Computed values

DFT-HSE06 gives LiH [Fm-3m] a computed Eg^dir of 4.034 eV. r²SCAN+D4 predicts that LiBePS4 [I-4] has a computed Eg^dir of 3.340 eV. In the lab, InP (F-43m) at ambient pressure shows a band gap of 1.35 eV (300 K). GW (G0W0@PBE) predicts that zincblende InP [F-43m] (at 6 GPa) has a computed Eg^dir of 1.758 eV. WC predicts that half-Heusler ScNiSb [F-43m] has a computed Eg^dir of 1.305 eV. Experiment gives BN (hexagonal (h-BN), P63/mmc) a smallest direct gap of 6.4 eV (film, 300 K, photocurrent spectroscopy). GW (G0W0@PBE) predicts that cubic BN [F-43m] (-1.2% uniaxial strain along [110]) has a computed Eg^dir of 10.87 eV. DFT-PBEsol predicts that rhombohedral Al4C3 (at 2 GPa) has a computed Eg^dir of 1.917 eV. In the lab, Al0.5In0.5P (alloy, F-43m) shows a smallest direct gap of 2.61 eV (film, 6e+17 carriers per cm³, p-type cladding layer in laser structure, photoreflectance). GW (G0W0@PBE) gives tetragonal AlInP2 [P-4m2] a computed Eg^dir of 2.479 eV. In the lab, KBr (Fm-3m) shows a band gap of 7.5 eV (NaCl structure, approximate value). DFT (LDA) predicts that rocksalt KBr has a computed Eg^dir of 4.325 eV. Measurements on CdS (wurtzite, P63mc) find a band gap of 2.42 eV (at Γ). PBE0@PBE predicts that CdS [P63/mmc] has a computed Eg^dir of 2.327 eV. DFT-PBEsol predicts that tetragonal TiPbO3 [P4mm] (-1% biaxial strain in the (001) plane) has a computed Eg^dir of 2.673 eV. GLLB-SC gives trigonal AlInPAs [P3m1] (+2.4% biaxial strain in the (0001) plane) a computed Eg^dir of 1.968 eV. HSE06@PBE gives InAl2P2Sb [I-4m2] a computed Eg^dir of 1.637 eV. DFT-r2SCAN gives tetragonal B2NP [P-4m2] (+3% uniaxial strain along [001]) a computed Eg^dir of 0.800 eV. DFT (LDA) gives marcasite FeS2 (+1.5% uniaxial strain along [001]) a computed Eg^dir of 1.152 eV. DFT-PBEsol gives trigonal GaScYN3 [P3m1] (-2.25% biaxial strain in the (0001) plane, other dimensions held) a computed Eg^dir of 1.599 eV. GW (G0W0@PBEsol) predicts that LiMgAs [F-43m] (at 20 GPa) has a computed Eg^dir of 4.086 eV. TPSS gives AlBAs2 [R3m] (at 5 GPa) a computed Eg^dir of 0.789 eV. WC gives trigonal Au3CsTe2 [P-3m1] (on the lattice of CsAu3Se2) a computed Eg^dir of 1.692 eV. In the lab, Ga3P2Sb (alloy, F-43m) shows a band gap of 1.7 eV (film, spectroscopic ellipsometry). r²SCAN+D3(BJ) gives tetragonal Ga3P2Sb [I-4m2] a computed Eg^dir of 0.863 eV. When MgO (Fm-3m) at ambient pressure is measured, the band gap is 8.0 eV (probably optical gap). GW (G0W0@PBEsol) gives rocksalt MgO (at 3 GPa) a computed Eg^dir of 7.405 eV. Experiment gives unstrained SiC (cubic, F-43m) a smallest direct gap of 6.0 eV (300 K). PBE0 predicts that 2H-SiC [P63mc] (-0.8% biaxial strain in the (11-20) plane) has a computed Eg^dir of 5.747 eV. Experimentally, LiO (P63/mmc) at ambient pressure has an optical gap of 3.0 eV (powder, 295 K, UV/Vis diffuse reflectance). DFT-PBE gives hexagonal LiO [P63/mmc] (at 4.5 GPa) a computed Eg^dir of 2.123 eV. WC gives orthorhombic AuAgS [Cmcm] a computed Eg^dir of 0.365 eV. Experimentally, unstrained SrTe (Fm-3m) has a smallest direct gap of 3.6 eV (optical spectroscopy). GW (G0W0@PBE) predicts that rocksalt SrTe [Fm-3m] (+1.6% biaxial strain in the (001) plane, other dimensions held) has a computed Eg^dir of 3.653 eV.